Q: What does DFT (r2SCAN) give for Pb$_{2}$Ge$_{7}$Si$_{3}$ (space group P3m1)?
A: The ΔE$_{f}$ is 0.19 eV atom⁻¹.

Task: estimate the DFT-PBEsol result for ScNiAl (space group P$\bar{6}$2m).
Answer: ΔE$_{f}$ -0.64 eV atom⁻¹

Task: estimate the MACE-MPA-0 (machine-learned potential) result for LaRhNiP$_{2}$ (space group I$\bar{4}$m2).
Answer: ΔE$_{f}$ -1.02 eV atom⁻¹

Q: What does PET-OMAD-S (machine-learned potential) give for Sc$_{3}$As$_{2}$S (space group Immm)?
A: The ΔE$_{f}$ is -1.66 eV atom⁻¹.

Q: What does PET-MAD-S 1.6+D3(BJ) (machine-learned potential) give for Sr3CaZn2N3Cl3 (space group Cm)?
A: The ΔE$_{f}$ is -1.41 eV atom⁻¹.

Task: estimate the DFT (r2SCAN) result for LaY2Ga (space group P4/mmm).
Answer: ΔE$_{f}$ -0.34 eV atom⁻¹

Task: estimate the hybrid DFT (HSE06) result for HIrSSe (space group R3m).
Answer: ΔE$_{f}$ -0.43 eV atom⁻¹

Q: What does DFT (r2SCAN) give for Bi$_{2}$SSe$_{2}$ (space group R$\bar{3}$m) (remark: doubtful: it includes the strain energy of another functional's geometry)?
A: The ΔE$_{f}$ is -0.43 eV atom⁻¹.

Task: estimate the DFT-PBEsol result for Ga$_{2}$AlPSb$_{2}$ (space group I$\bar{4}$m2).
Answer: ΔE$_{f}$ 0.06 eV atom⁻¹

Q: What does r2SCAN+rVV10 give for Co$_{3}$MoN$_{4}$ (space group Pmn2$_{1}$)?
A: The ΔE$_{f}$ is -0.04 eV atom⁻¹.

Q: What does PET-MAD-S 1.6 (machine-learned potential) give for CaLa$_{2}$Ga (space group P4mm)?
A: The ΔE$_{f}$ is -0.26 eV atom⁻¹.

Q: What does PET-OMat-S (machine-learned potential) give for ZnZr$_{3}$ (space group P$\bar{6}$m2)?
A: The ΔE$_{f}$ is -0.01 eV atom⁻¹.

Task: estimate the hybrid DFT (HSE06) result for NbV$_{2}$RuN$_{4}$ (space group P3m1) (remark: doubtful: it includes the strain energy of another functional's geometry).
Answer: ΔE$_{f}$ -0.70 eV atom⁻¹

Task: estimate the PBEsol+D3(BJ) result for Cs$_{2}$O (space group P4$_{2}$/mnm).
Answer: ΔE$_{f}$ -1.30 eV atom⁻¹
Experiment gives Cs2O (R-3m) a formation enthalpy of -82.1 kcal/mol (298 K).

Q: What does PET-OMat-S (machine-learned potential) give for TiAgAl (space group P6$_{3}$/mmc)?
A: The ΔE$_{f}$ is -0.18 eV atom⁻¹.

Task: estimate the DFT-PBEsol result for PdSn$_{2}$ (space group Fm$\bar{3}$m).
Answer: ΔE$_{f}$ -0.43 eV atom⁻¹
Measurements on PdSn2 (I41/acd) find a formation enthalpy of -150 kJ/mol (at 300 K, by direct drop calorimetry).